DFT results

Formula	Space group	Method	Bulk modulus [GPa]	experimental value
gamma-BrCu	F-43m, #216	HSEsol	50	bulk modulus 39 GPa (zincblende)
BiMn2O5	Pbam	rev-vdW-DF2, Reuss's bound, as under hydrostatic pressure	143	bulk modulus 138 GPa (synchrotron powder XRD in diamond anvil cell)
β-Ga2O3	-	r2SCANh	189	bulk modulus 185 GPa (β, 298 K, Voigt average of measured single-crystal stiffnesses)
Ca2N	R-3m, #166	PBE0	36	bulk modulus 45 GPa (synchrotron powder XRD in a diamond-anvil cell at room temperature)